DFT results

When HfMgO7Si2 in C2 is calculated with hybrid DFT (HSE06), the onset energy of strong light absorption (abs. coeff. 10/μm) is 7.631 eV, the reflectivity at 589 nm is 6.715 %, the 589 nm refractive index is 1.700, the optical extinction coefficient at a wavelength of 589 nm is 0.000, the 193 nm refractive index is 1.920 and the optical extinction coefficient at a wavelength of 193 nm is 0.000. We ran r²SCAN+rVV10 on C20H10N2 in P-1 (under 2 GPa pressure) and found that its directionally averaged hole effective mass (harmonic mean) is 2.420 m0. When HgZn3S4 in Amm2 (Ima2 order) is calculated with PET-OMAD-S (machine-learned potential), the relative energy vs. P-43m ordering is 7.622 meV per atom. When Fe4GaIn3Mn8 in Pm-3m is calculated with MACE-MPA-0 (machine-learned potential), the Hill-averaged shear modulus GH is 42.86 GPa, the Hill Young's modulus EH is 114.0 GPa, the C11 is 126.2 GPa, the C12 is 104.0 GPa, the C44 is 95.97 GPa and the Poisson's ratio νH in the Hill approximation is 0.330. When AlB2Fe2 MAB phase (+2.4% uniaxial deformation along [100]) is calculated with DFT-PBEsol, the mean atomic volume is 9.0 Å³ per atom. When unstrained AlB2Fe2 (Cmmm) is measured, the volume is 9.28 Å³/atom (diffraction). When orthorhombic CuO2Sr (under 15 GPa pressure) is calculated with DFT (r2SCAN), the DOS within ~0.2 eV of EF is 0.161 states/eV per atom. We ran SevenNet-0 (machine-learned potential) on IrPSb in P2_1/c and found that its Hill-averaged shear modulus GH is 27.41 GPa, its Hill Young's modulus EH is 76.45 GPa, its Poisson's ratio νH in the Hill approximation is 0.395, its longitudinal acoustic velocity (polycrystalline average) is 3.984 km/s, its transverse sound velocity vt of the polycrystalline aggregate is 1.661 km/s and its Debye temperature ΘD from the average sound velocity is 208.8 K. When GePRu2Y in I4mm is calculated with MACE-MPA-0 (machine-learned potential), the C44 is 49.05 GPa, the Poisson's ratio νH in the Hill approximation is 0.303, the longitudinal acoustic velocity (polycrystalline average) is 5.401 km/s, the transverse sound velocity vt of the polycrystalline aggregate is 2.872 km/s and the Debye temperature ΘD from the average sound velocity is 373.0 K. When HfMnRhNi in P-42m is calculated with DFT-PBEsol, the formation energy per atom is -0.38 eV per atom. When C4H12Br4FeAs in F-43m (at 3 GPa) is calculated with mBEEF (remark: doubtful), the conduction-band effective mass is 6.79 m0. We ran vdW-DF2 on L12 TaCo3 in Pm-3m (+1.5% uniaxial strain along [111]) and found that its DOS within ~0.2 eV of EF is 0.933 states/eV per atom and its average electron speed at the Fermi level is 2.612 10⁵ m/s. When HfTi4C5 in R-3m (+3% uniaxial strain along [11-20]) is calculated with GFN1-xTB (tight binding), the E_strained − E_unstrained is 9.191 meV per atom and the uniaxial normal stress (compression negative) is 9.242 GPa. When KNaNb2O6 in Cm is calculated with revPBE0, the theoretical minimum direct band gap is 4.146 eV. When C6H4ClN3 in P-1 (under 1 GPa pressure) is calculated with HSE06+BSE, the binding energy Eb of the lowest-energy direct exciton is 1.208 eV and the lowest optically allowed excitonic transition energy is 2.692 eV. We ran DFT (LDA) on monoclinic FOSc in P2_1/c (+2% biaxial strain in (001), no Poisson relaxation) and found that its theoretical E_gap is 4.27 eV. We ran MACE-MPA-0 (machine-learned potential) on As2BiSc3 in P6_3/mmc (remark: without LO-TO splitting) and found that its maximum zone-center phonon frequency (no LO-TO splitting) is 239 cm-1. When GeMoSi2Ti4 in Imm2 ((001) plane strained biaxially by -1.2%) is calculated with DFT (r2SCAN), the mean atomic volume is 14.9 Å³ per atom. When CuNiP2Sr2 in P-6m2 is calculated with WC, the theoretical E_gap is 0.00 eV. We ran hybrid DFT (HSE06) on C4SiTa2Zr in P3m1 (remark: without LO-TO splitting) and found that its maximum zone-center phonon frequency (no LO-TO splitting) is 721 cm-1. When CMoN2Ti4 in P-6m2 is calculated with GFN1-xTB (tight binding) (remark: without LO-TO splitting), the maximum zone-center phonon frequency (no LO-TO splitting) is 480 cm-1. When AgN4NaTa2 in P1 is calculated with hybrid DFT (HSE06), the theoretical E_gap is 2.65 eV. When Cu2ZnGeSe4 in Pmn21 is calculated with GW (G₀W₀@r²SCAN), the theoretical E_gap is 0.62 eV. In experiments on Cu2ZnGeSe4 (tetragonal), the band gap is 1.63 eV. We ran SevenNet-0 (machine-learned potential) on InBiS2 in C2/m and found that its formation energy per atom is -0.42 eV per atom. We ran PET-OMat-S (machine-learned potential) on CuAlTe2 in I-42d and found that its mean atomic volume is 28.0 Å³ per atom.